Crystal, Symmetry, System, Functional, Remark, Result, measured
In2GaAlP4, R3m, -, PBE, -, electron effective mass 0.10 m_e, -
TiSnS₄, -, "2D slab, strained -1.5% along both in-plane axes", PBE, -, lowest optical phonon at the zone centre (negative if imaginary) -128.2 cm⁻¹, -
Fe3NiSi8, Pmmm, -, MACE-MPA-0 (machine-learned potential), -, volume 13.2 Å³/atom, -
KNaH2S2, Pm, -1% biaxial strain in the (001) plane, HSE06@PBE, -, calculated band gap 3.91 eV, -
RbCrTe₂O₈, "P321, No. 150", -, PBE+U, -, formation energy -1.59 eV/atom, -
lithium hydride, "Fm-3m, No. 225", -, PBE, -, shear modulus (Hill average) 44.37 GPa; Young's modulus (Hill average) 95.27 GPa; elastic constant C11 84.77 GPa; elastic constant C12 13.48 GPa; elastic constant C44 51.36 GPa, "shear modulus 35.9 GPa (polycrystal, 298 K, 6Li isotope, ultrasound), Young's modulus 77.6 GPa (powder, ultrasonic pulse-echo), C11 67.2 GPa (single crystal, 298 K, 7Li isotope, adiabatic), C12 14.93 GPa (single crystal, 298 K, 7Li isotope, adiabatic), C44 47.2 GPa (0 K, adiabatic, 7Li isotope)"
In₂GaN₃, "P3m1, No. 156", -, r2SCAN, -, elastic constant C33 305.5 GPa; elastic constant C44 54.13 GPa; Poisson's ratio (Hill average) 0.314; Vickers hardness (empirical estimate) 9.732 GPa; longitudinal speed of sound in a polycrystal 5.975 km/s; transverse speed of sound in a polycrystal 3.110 km/s, -
Zr₃Nb₃SnSb, "R3, No. 146", "[1-100], [0001] shear strain component = +3.38%", PET-OMat-S (machine-learned potential), -, energy relative to the unstrained cell 3.025 meV/atom; shear stress 1.381 GPa, -
GeBi₂Te₄, -, "2D slab, strained +1% along both in-plane axes", PBEsol, without LO-TO splitting, highest zone-center phonon 176 cm-1, -
Al₄B₂N₃As₃, "P3m1, No. 156", -, rev-vdW-DF2, -, density of states within about 0.4 eV of the Fermi level 0.184 states/eV per atom, -
Ga3Al2P2Sb3, Imm2, -, HSE06@PBE, -, calculated smallest direct gap 1.012 eV, -
WO2, P63/mmc, -, r2SCAN+rVV10, -, calculated band gap 1.02 eV, -
alpha-cesium lead bromide, -, uniaxial strain ∥ [111]: +0.8%, GLLB-SC, -, electron effective mass 0.25 m_e, -
sodium hexafluoroantimonate, "Fm-3m, No. 225", -, PBE0@PBE, -, calculated band gap 8.22 eV, -
HfZrGe2O8, C222, -, PBEsol, -, formation energy -2.54 eV/atom, -
HfSiO4, C2/m, on the lattice of HfTiO4, PBE, -, lowest optical phonon at the zone centre (negative if imaginary) -272.2 cm⁻¹, -